Computed values

PET-MAD-S 1.6 (machine-learned potential) gives Ge2SiC (Pmm2) (at 3 GPa) a cell volume per atom of 16.3 Å³/atom. SCAN gives Ta3NbAs3P (C2) (+2.4% biaxial strain in the (001) plane) a cell volume per atom of 17.3 Å³/atom. MACE-MPA-0 (machine-learned potential) gives In6AlGaS8 (Amm2) a cell volume per atom of 26.9 Å³/atom. GFN1-xTB (tight binding) predicts that Ga2Al3As4Sb (R3m) (+1.2% biaxial strain in the (10-10) plane) has a cell volume per atom of 23.7 Å³/atom. Stillinger-Weber (force field) predicts that HgZn3Te4 (Amm2) (-3% uniaxial strain along [010]) has a cell volume per atom of 29.3 Å³/atom. PET-MAD-S 1.6 (machine-learned potential) gives Ba6ZrSnO2 (P4/mmm) a cell volume per atom of 33.2 Å³/atom. PET-OMAD-S (machine-learned potential) predicts that rock-salt NaF (Fm-3m) has a cell volume per atom of 12.6 Å³/atom. Measurements on it find a volume of 12.49 Å³/atom (341 K, diffraction). PBEsol gives Zr3Al3C5 (P63/mmc) (at 6 GPa) a cell volume per atom of 11.7 Å³/atom. PBEsol gives Ti2NbN3 (Pmmm) a cell volume per atom of 9.7 Å³/atom. SevenNet-0 (machine-learned potential) predicts that CoAl2 (I4/mmm) has a cell volume per atom of 14.8 Å³/atom. PBE+D3 gives alpha-quartz silicon dioxide (P3121) a cell volume per atom of 12.3 Å³/atom. In the lab, SiO2 (P3121) shows a volume of 12.58 Å³/atom (298 K, diffraction). LDA gives WMoGeSi3 (P4mm) a cell volume per atom of 13.6 Å³/atom. optB88-vdW predicts that ZnHgS2 (P3m1) has a cell volume per atom of 23.8 Å³/atom. PET-MAD-S 1.6 (machine-learned potential) gives TiCoNiSi6 (P3m1) (at 7.5 GPa) a cell volume per atom of 13.2 Å³/atom. PBEsol gives Ta2IrAl (Pmmm) a cell volume per atom of 15.9 Å³/atom. PBEsol predicts that BaCaTi2O6 (Fm-3m) has a cell volume per atom of 12.0 Å³/atom.